Task: estimate the DFT (PBEsol) result for the (100) surface of beta-BiFeO3 (Pnma) (5.5 Å film) (remark: not the ground state; doubtful: the result may have an error that comes from the set-up or the analysis).
Answer: largest spin moment on one atom 2.861 μB

Task: estimate the HSE06 hybrid DFT result for a (010)-oriented surface of LiCrGe2O6 (C2/c) (8.5 Å slab).
Answer: largest spin moment on one atom 2.584 μB

Q: What does HSE06 hybrid DFT give for MgLa2FeSe5S (P1)?
A: The largest spin moment on one atom is 1.307 μB.

Q: What does HSE06 hybrid DFT give for the (110) surface of In2V2O7 (C2/m) (15.4 Å film) (remark: doubtful: the cells may be in different spin or electronic states, so their differences needn't come from the stated change)?
A: The largest spin moment on one atom is 0.816 μB.

Q: What does DFT (PBEsol) give for a vanadium dopant on a Te site in Sc2MnTeO8 (Cmmm) (1 in every 4 substituted)?
A: The largest spin moment on one atom is 2.422 μB.

Q: What does DFT (PBEsol) give for BaMnGa3 (P4/mmm)?
A: The largest spin moment on one atom is 0.862 μB.

Task: estimate the r2SCAN meta-GGA result for the (100) surface of YbVO4 (I41/amd) (7.0 Å film).
Answer: largest spin moment on one atom 0.932 μB

Q: What does HSE06 hybrid DFT give for a Re dopant on an As site in Ag3AsS4 (Pmn21) (1 in every 4 substituted) (remark: doubtful: two programs disagree under PBEsol)?
A: The largest spin moment on one atom is 1.030 μB.

Task: estimate the mTASK result for a neutral I vacancy in LiNi2IO6 (R3) (40-atom cell) (remark: doubtful).
Answer: largest spin moment on one atom 1.936 μB

Task: estimate the r2SCAN+rVV10 result for Mg2InCr3S8 (R-3m) (remark: not the ground state).
Answer: largest spin moment on one atom 2.909 μB

Q: What does r2SCAN meta-GGA give for DyAgCu4 (F-43m)?
A: The largest spin moment on one atom is 4.755 μB.

Task: estimate the HSE06 hybrid DFT result for a (110)-oriented surface of YCrO4 (I41/amd) (5.0 Å slab).
Answer: largest spin moment on one atom 1.005 μB

Q: What does r2SCAN+rVV10 give for a (11-20)-oriented surface of La2CoRhO6 (R-3) (11.2 Å slab)?
A: The largest spin moment on one atom is 2.820 μB.

Q: What does HSE06 hybrid DFT give for a (010)-oriented surface of Ba3IrO6 (C2/m) (9.0 Å slab) (remark: not the ground state)?
A: The largest spin moment on one atom is 1.469 μB.

Task: estimate the TASK result for VP2S6 (R3).
Answer: largest spin moment on one atom 1.639 μB

Measurements on Sr3Fe3Si2NbO14 (P321) find an ordered moment of 3.87 μB (for Fe, 1.8 K, neutron powder diffraction).
Task: estimate the OFR2 result for langasite-type Sr3Fe3Si2NbO14 (remark: not the ground state).
Answer: largest spin moment on one atom 3.932 μB

Task: estimate the HSE06 hybrid DFT result for a (001)-oriented surface of layered perovskite K2NiF4 (6.5 Å slab) (remark: not the ground state).
Answer: largest spin moment on one atom 1.763 μB

As measured, CsVCl3 (P63/mmc) has an ordered moment of 1.97 μB (for V, neutron diffraction).
Q: What does HSE06 hybrid DFT give for hexagonal perovskite CsVCl3 (remark: not the ground state)?
A: The largest spin moment on one atom is 2.643 μB.

Experimentally, KMnCl3 (α, Pnma) has an ordered moment of 4.6 μB (for Mn).
Q: What does DFT (PBEsol) give for KMnCl3 (P-1)?
A: The largest spin moment on one atom is 4.145 μB.

Q: What does HSE06 hybrid DFT give for a (11-20)-oriented surface of CsCrTe2 (R-3m) (4.1 Å slab)?
A: The largest spin moment on one atom is 3.553 μB.

Task: estimate the DFT (PBEsol) result for FeTi2O5 (P-1).
Answer: largest spin moment on one atom 3.382 μB

Task: estimate the r2SCAN meta-GGA result for PrC3O6H3 (R3m).
Answer: largest spin moment on one atom 1.835 μB

Task: estimate the HSE06+D3(BJ) result for a 2D form of VPt4S3Se7 (Cm) (2L).
Answer: largest spin moment on one atom 1.480 μB

Task: estimate the HSE06 hybrid DFT result for a (100) thin film of Co3Si (t ≈ 8 Å, outermost Co atoms replaced with Fe) (remark: doubtful: the cells may differ in a second way, such as a distortion that only some of them made, so their differences needn't come from the stated change).
Answer: largest spin moment on one atom 3.096 μB

Task: estimate the DFT-LDA result for Rb5CoTeO2 (P4/mmm).
Answer: largest spin moment on one atom 1.683 μB

Q: What does HSE06 hybrid DFT give for the (101) surface of eta-Mn3N2 (I4/mmm) (5.4 Å film) (remark: not the ground state; doubtful: the result may owe much to the strain of another method's geometry)?
A: The largest spin moment on one atom is 3.853 μB.

Task: estimate the LDA+U result for the (110) surface of Cs2NaCrF6 (Fm-3m) (12.2 Å film).
Answer: largest spin moment on one atom 2.822 μB

Task: estimate the BEEF-vdW result for NiPbF6 (R-3).
Answer: largest spin moment on one atom 1.676 μB

Q: What does DFT-LDA give for the (110) surface of VMnAl2 (F-43m) (12.4 Å film) (remark: doubtful)?
A: The largest spin moment on one atom is 2.264 μB.

Q: What does HSEsol give for a (100)-oriented surface of KNaEuNbO5 (P4/nmm) (5.6 Å slab)?
A: The largest spin moment on one atom is 5.953 μB.

Task: estimate the r2SCAN+D3(BJ) result for OsHBr2Cl4 (C2/m).
Answer: largest spin moment on one atom 1.999 μB and energy of mixing from OsHBr6 and OsHCl6 in the C2/m structure 4.702 meV/atom

Task: estimate the r2SCAN meta-GGA result for RuTlF6 (R-3).
Answer: largest spin moment on one atom 1.825 μB